Within r²SCAN+rVV10, ordered Cs2Mg0.5Cd2.5Te4 [I222] is found to have a calculated band gap of 2.3 eV.
Within hybrid DFT (HSE06), MgSnN2 [I41/amd] is found to have a calculated band gap of 2.9 eV. When MgSnN2 (alloy, Fm-3m) is measured, the band gap is 2.3 eV.
La5CoS4 [I4/m] was studied in DFT (r2SCAN), where its calculated band gap equals 0.0 eV.
Al4PS2Br5 [Cmc21] was studied in an optimally tuned hybrid with spin-orbit coupling, where its calculated band gap equals 5.8 eV.
chalcopyrite AgInSe2 was studied in hybrid DFT (HSE06), where its calculated band gap equals 0.9 eV. Experimentally, it has a band gap of 1.18 eV.
Within DFT (r2SCAN), Cu3AsSe4 [I-42m] is found to have a calculated band gap of 0.0 eV. As measured, Cu3AsSe4 (I-42m) has a band gap of 0.88 eV (298 K).
Within r²SCAN+rVV10, NbS [P4/nmm] is found to have a calculated band gap of 0.0 eV.
NaSr3SnSe3 [I-43m] was studied in hybrid DFT (HSE06), where its calculated band gap equals 2.0 eV.
BiAlGeO6 [P312] was studied in hybrid DFT (HSE06), where its calculated band gap equals 1.4 eV.
Within DFT (r2SCAN), Hf16AgC12S8 [P-3m1] is found to have a calculated band gap of 0.0 eV.
RuOF2 [Cc] was studied in hybrid DFT (HSE06), where its calculated band gap equals 1.7 eV.
Within TASK, Ti3V5Co8Cu3Si8 [Pmm2] is found to have a calculated band gap of 0.4 eV.
Within DD-r²SCANH with spin-orbit coupling, Li7TaO6 [R3] is found to have a calculated band gap of 7.7 eV.
Within hybrid DFT (HSE06), SrMg2As2 [P63/mmc] is found to have a calculated band gap of 1.7 eV.
Within hybrid DFT (HSE06), ordered Ba0.5Sr0.5Zr0.5Ti0.5N2 [P4mm] is found to have a calculated band gap of 1.9 eV.
Within G0W0 with spin-orbit coupling, Ta3VSb12O32 [P1] is found to have a calculated band gap of 3.5 eV.
Within DFT (r2SCAN), AlZr3Si2S3 [Pmmn] is found to have a calculated band gap of 0.0 eV.
SiB2O5 [Pna21] was studied in hybrid DFT (HSE06), where its calculated band gap equals 8.3 eV.
Y2Ir2O7 [Fd-3m] was studied in DFT (r2SCAN), where its calculated band gap equals 0.0 eV. Measurements on it find a band gap of 0.4 eV (optical conductivity at low temperature).
BaTh2N3F [Pnma] was studied in hybrid DFT (HSE06), where its calculated band gap equals 2.6 eV.
Within hybrid DFT (HSE06), Ba10LaMoSn4P12 [P1] is found to have a calculated band gap of 0.5 eV.
NaLi5O3 [P4/nmm] was studied in DFT (r2SCAN), where its calculated band gap equals 5.0 eV.
α-B2O3 was studied in hybrid DFT (HSE06), where its calculated band gap equals 8.5 eV. When it is measured, the band gap is 9.0 eV (α, hexagonal).
Within r²SCAN0, Cs15Ca16CrI16Br32 [Cm] is found to have a calculated band gap of 4.2 eV.